Calculated properties

DFT-PBE run on Hf2BiLiO6 [C2/m], biaxial ε_∥ = +0.8%, (001) plane finished: maximum distance from Hf to its first-shell neighbors = 2.103 Å, ε_zz (z normal to the (001) plane) = -0.779 %
DFT-PBEsol run on Ba2H3NO6 [P-62m], [0001] axis strained by +2%, remaining dimensions unchanged (remark: without LO-TO splitting) finished: maximum zone-center phonon frequency (no LO-TO splitting) = 3665 cm^-1
DFT-PBEsol run on CuFeV2O7 [C2] finished: atomic volume = 11.7 Å^3/atom
DFT-r2SCAN run on Ca2Sr2As2O [Cmm2], +2% biaxial strain in (100), no Poisson relaxation finished: hole eff. mass (directional harmonic avg.) = 0.410 mₑ, strain energy E_s = 7.633 meV/atom, average in-plane stress (σ_xx + σ_yy)/2 (tensile > 0) = 2.405 GPa
PBE+D3 run on Ag2Li3F5 [Immm] finished: calculated VBM–CBM gap = 0.89 eV
r2SCAN+D3(BJ) run on InS [P63/mmc] (remark: doubtful: it includes the strain energy of another functional's geometry) finished: formation enthalpy = -0.77 eV/atom; vs measured: InS (Pnnm): formation enthalpy = -33.6 kcal/mol (298 K, combustion calorimetry)
B3LYP run on GaIn3P4 [Amm2] finished: calculated minimum direct band gap = 1.807 eV; vs measured: In0.75Ga0.25P (P63mc): band gap = 1.6 eV (nanostructure, 10 K, photoluminescence assigned to band-to-band emission)
DFT-PBEsol run on TiVO4 [Pnc2] finished: formation enthalpy = -2.77 eV/atom